{"compound": "Ni3YZn2", "space_group": "Cmmm", "method": "GGA-PBEsol", "remark": "without LO-TO splitting", "highest zone-center phonon [cm⁻¹]": 310}
{"compound": "AgTi", "space_group": "Pmma", "method": "PET-OMat-S (machine-learned potential)", "remark": "without LO-TO splitting", "highest zone-center phonon [cm⁻¹]": 201}
{"compound": "AsB4PSb2", "space_group": "R3m", "system": "under uniaxial strain of +1% in the [11-20] direction, other dimensions fixed", "method": "GGA-PBEsol", "calculated band gap [eV]": 0.37}
{"compound": "AlGaPd", "space_group": "P-6m2", "method": "PET-OMat-S (machine-learned potential)", "lowest optical phonon at the zone centre (negative if imaginary) [cm⁻¹]": -28.56}
{"compound": "Cu2ZnCdV2O8", "space_group": "C2/m", "system": "+4.5% biaxial strain in the (001) plane, other dimensions held", "method": "GGA-PBEsol", "remark": "doubtful: two programs disagree under PBEsol", "mean in-plane stress, positive in tension [GPa]": 8.353}
{"compound": "BrI3Rb2Sn", "space_group": "Immm", "system": "constrained to the Cs2SnBrI3 lattice", "method": "DD-r²SCANH+SOC", "calculated band gap [eV]": 1.57}
{"compound": "F6MnPb", "space_group": "R-3m", "method": "r²SCAN", "largest spin moment on one atom [μB]": 2.565}
{"compound": "zinc-blende PbTe", "method": "SevenNet-l3i5+D3(BJ) (machine-learned potential)", "highest zone-centre vibration of the computed cell [cm⁻¹]": 113.3}
{"compound": "PtRh", "space_group": "R-3m", "method": "r²SCAN", "density of states within about 0.2 eV of the Fermi level [states/eV per atom]": 1.652, "mean Fermi velocity [10⁵ m/s]": 4.327}
{"compound": "NPdV3", "space_group": "Pm-3m", "method": "r²SCAN", "formation energy [eV per atom]": -0.68}
{"compound": "BaCd2O5Sr2", "space_group": "C2/m", "method": "MACE-MPA-0+D3(BJ) (machine-learned potential)", "formation energy [eV per atom]": -2.20}
{"compound": "Al5As2Ga2Sb5", "space_group": "R3m", "system": "-1.2% [0001] uniaxial strain", "method": "HSE", "calculated band gap [eV]": 0.99}
{"compound": "Se2W", "space_group": "P6_3mc", "measured": "Se2W (P63/mmc): formation enthalpy = -0.6409 eV/atom (powder, 298.15 K, fluorine combustion calorimetry)", "method": "optB88-vdW", "formation energy [eV per atom]": -0.54}
{"compound": "CuAgS4O10", "space_group": "P-1", "system": "on the lattice of CuAgSe4O10", "method": "PBEsol+DMFT", "largest lasting moment of a d shell in the paramagnet [μB]": 0.606, "largest instantaneous moment of a d shell [μB]": 0.915}
{"compound": "CNb2Pb", "space_group": "P6_3/mmc", "system": "constrained to the Nb2GaC lattice", "method": "PET-OMat-S (machine-learned potential)", "remark": "without LO-TO splitting", "highest zone-center phonon [cm⁻¹]": 696}
{"compound": "Ag4Cu2Ga", "space_group": "I4/mmm", "method": "PET-OMat-S (machine-learned potential)", "elastic constant C44 [GPa]": 50.66, "Poisson's ratio (Hill average)": 0.391, "longitudinal speed of sound in a polycrystal [km/s]": 3.630, "transverse speed of sound in a polycrystal [km/s]": 1.536, "elastic Debye temperature [K]": 200.9}
{"compound": "Co2Fe7", "space_group": "P-31m", "method": "LDA", "remark": "doubtful: it includes the strain energy of another functional's geometry", "formation energy [eV per atom]": -0.06}
{"compound": "Cl5CrNa2O", "space_group": "Cm", "method": "HSE", "formation energy [eV per atom]": -1.37}
{"compound": "BaF6Fr2Sr", "space_group": "Fm-3m", "system": "+2% equibiaxial strain in (111)", "method": "HSE", "remark": "doubtful: two programs disagree under PBEsol", "shortest distance from Fr to its first shell of neighbours [Å]": 3.446}
{"compound": "AuO3Ta", "space_group": "R-3c", "method": "GGA-PBEsol", "lowest optical phonon at the zone centre (negative if imaginary) [cm⁻¹]": -47.58}
{"compound": "F6ScTl", "space_group": "R-3", "system": "pressure: 20 GPa", "method": "GGA-PBEsol", "remark": "without LO-TO splitting", "highest zone-center phonon [cm⁻¹]": 617}
{"compound": "O4SiZn2", "space_group": "Cmmm", "method": "r²SCAN", "remark": "doubtful", "hole mass (harmonic mean over directions) [m_e]": 1.188}
{"compound": "1T-HfSe2", "space_group": "P-3m1", "system": "shear strain of +3% between the [1-100] and [0001] directions", "method": "r²SCAN+D3(BJ)", "lowest optical phonon at the zone centre (negative if imaginary) [cm⁻¹]": 103.7}
{"compound": "MgCd3STe3", "space_group": "R3m", "method": "HSE", "formation energy [eV per atom]": -0.72}
{"compound": "LuInW2O8", "space_group": "P-3m1", "method": "GGA-PBEsol", "bulk modulus [GPa]": 35}
{"compound": "Pt4V", "space_group": "I4/m", "method": "SevenNet-l3i5 (machine-learned potential)", "volume [Å³ per atom]": 15.1}
{"compound": "InS4Sb", "space_group": "P2/m", "system": "-1% [010] uniaxial strain", "method": "HSE06+D3", "lattice constant a [Å]": 6.049, "lattice constant b [Å]": 3.611, "lattice constant c [Å]": 6.380, "density [g/cm³]": 4.347, "mean distance to the nearest neighbour [Å]": 2.514, "shortest distance from In to its first shell of neighbours [Å]": 2.589}
{"compound": "Al3CuGaInO8", "space_group": "R3m", "system": "-0.5% equibiaxial strain in (0001)", "method": "GGA-PBEsol", "energy relative to the unstrained cell [meV/atom]": 0.502, "mean in-plane stress, positive in tension [GPa]": -1.592}
{"compound": "LiO2Y", "space_group": "P6_3/mmc", "method": "HSE", "calculated smallest direct gap [eV]": 4.859}
{"compound": "ordered Ga0.2Al0.8N", "space_group": "I4/m", "method": "HSE", "calculated smallest direct gap [eV]": 5.288}
{"compound": "Ni2SnTi", "space_group": "Fm-3m", "measured": "volume = 14.11 Å³/atom (diffraction)", "method": "PET-OMat-S (machine-learned potential)", "volume [Å³ per atom]": 14.3}
{"compound": "AgLaO2", "space_group": "P6_3/mmc", "method": "GGA-PBEsol", "remark": "without LO-TO splitting", "highest zone-center phonon [cm⁻¹]": 625}